Calculated properties

Formula, Symmetry, Case, Method, Remark, Result, experiment
BiMnO3, R3c, -, rev-vdW-DF2, doubtful, DOS within ~0.2 eV of EF 0.141 states/eV per atom, -
WHfO5, Pmn21, "+1% biaxial strain parallel to (010), zero out-of-plane strain", LDA, -, E_strain 3.676 meV per atom; mean in-plane stress (negative in compression) 4.559 GPa, -
Sn2Zn3Pt3, Pmm2, "+2% [100] uniaxial strain, lateral dimensions fixed", MACE-MPA-0 (machine-learned potential), -, E_strain 2.099 meV per atom; uniaxial stress σ (positive in tension) 1.928 GPa, -
PtLi2O2, Immm, at the lattice parameters of Li2NiO2, PBEsol, -, calculated band gap Eg 1.12 eV, -
In, I-43d, -, PBEsol, "doubtful: the k-mesh, or the interpolation on it, may be too coarse", DOS within ~0.2 eV of EF 0.499 states/eV per atom, -
Si2GeO6, C222, 10 GPa, PET-OMAD-S (machine-learned potential), -, cell volume per atom 13.5 Å3/atom, -
beta-Y2Si2O7, C2/m, +0.5% [001] uniaxial strain, HSE06, -, calculated direct band gap 6.548 eV, -
α-Al2O3, R-3c, "biaxial ε∥ = -1.2%, (0001) plane", PBE, -, conduction-band effective mass 0.38 m0, -
beta-Si3N4, P63/m, -, PBEsol, -, conduction-band effective mass 0.49 m0, "Si3N4 (amorphous): electron mass 0.5 m_e (film, approximate value)"
S, P3221, -1.5% uniaxial strain along [1-100], LDA, -, calculated band gap Eg 1.55 eV, unstrained S (Fddd): band gap 2.6 eV (300 K)
holmium orthoferrite (FeHoO3), -, -, PBE+U, -, ΔHf -2.90 eV per atom, "formation enthalpy -1364 kJ/mol (298.15 K, solid-state electrochemical cells and DSC)"
TiHfO4, C2/m, +1.5% [010] uniaxial strain, PBEsol, -, conduction-band effective mass 0.79 m0, -
Cd3S2Te, P3m1, -3% biaxial strain in the (0001) plane, LDA, -, E_strain 15.18 meV per atom; mean in-plane stress (negative in compression) -2.942 GPa, -
VTiGe2, Pmmm, 4.5 GPa, PBEsol, -, a 3.469 Å; b 3.727 Å; lattice parameter c 4.433 Å; crystal density 7.072 g cm⁻³; average nearest-neighbour interatomic distance 2.546 Å; shortest Ge–neighbor distance in the first coordination shell 2.546 Å, -
InLiO2, I41/amd, "biaxial ε∥ = +3%, (001) plane", r2SCAN+rVV10, -, conduction-band effective mass 0.32 m0, -
ReMoS4, -, "atomically thin sheet, biaxial strain ε∥ = +3%", r2SCAN+SOC, -, calculated band gap Eg 0.00 eV, -
TaReSe3Te, P3m1, at 3 GPa, SCAN, -, magnetization M 0.01 μB per atom, -
Al2TlCAs, P4mm, -, rSCAN, doubtful: it includes the strain energy of another functional's geometry, ΔHf 0.04 eV per atom, -
Al5Ti, P-3m1, -, PBE, -, cell volume per atom 16.6 Å3/atom, -
CrKAs2O7, C2, "biaxial ε∥ = -4.5%, (001) plane", revTPSS, "doubtful: the cells may differ in a second way, such as a distortion that only some of them made, so their differences needn't come from the stated change", maximum site-projected spin moment 2.732 Bohr magnetons, -
body-centered cubic Pb, -, -, PBE, -, calculated band gap Eg 0.00 eV, "Pb (Fm-3m): band gap 0 eV (a metal, no gap)"
NbMgPBr, Pmm2, -, PBE, -, DOS within ~0.2 eV of EF 0.610 states/eV per atom; mean Fermi speed 3.605 10⁵ m/s, -
CdCl2-type CoCl2, R-3m, -2.25% biaxial strain in the (0001) plane, LDA, -, maximum site-projected spin moment 2.397 Bohr magnetons, "unstrained CoCl2 (rhombohedral, R-3m): ordered moment 3.1 μB (for Co, neutron diffraction)"
WTe2, -, "sheet, -1% biaxial strain in its plane", HSEsol, "doubtful: the step to a band edge, which was taken from another method's bands, may not hold here", electron affinity (EA) 3.36 eV, -
SiGe5N8, Pm, "biaxial ε∥ = -0.75%, (010) plane", HSE06@PBE, -, calculated band gap Eg 4.17 eV, -
V3Si, P63/mmc, -, PBEsol, -, magnetization M 0.09 μB per atom, -
BaSrZr2O6, Pmm2, +1.5% biaxial strain in the (001) plane, rigid-ion Morse (force field), doubtful, E_strain 8.335 meV per atom; mean in-plane stress (negative in compression) 5.860 GPa, -
NiPtGeSi, Pmn21, "+2.4% biaxial strain parallel to (001), zero out-of-plane strain", PET-OMat-S (machine-learned potential), -, E_strain 16.13 meV per atom; mean in-plane stress (negative in compression) 6.919 GPa, -
Hf3SSe5, P3m1, -, PBE+D3(BJ), -, lowest q = 0 optical phonon frequency ν_opt (minus sign if imaginary) 20.24 cm-1, -
SnHfSr2O6, C2/m, "biaxial ε∥ = +1%, (001) plane", PBE, -, first-shell Hf bond distance (max.) 2.094 Å; strain perpendicular to the (001) plane -0.707 %, -
Ti3Se4, C2/m, shear strain of +1.5% between the [001] and [010] directions, vdW-DF-cx, -, DOS within ~0.2 eV of EF 0.922 states/eV per atom; degree of spin polarisation around EF 33.75 %; maximum site-projected spin moment 0.745 Bohr magnetons, -
wurtzite InAs, -, -, PBEsol, without LO-TO splitting, highest Γ-point phonon frequency 211 cm-1, "InAs (P63mc): highest zone-centre phonon 217.2 cm⁻¹ (nanostructure, 78 K, Raman scattering)"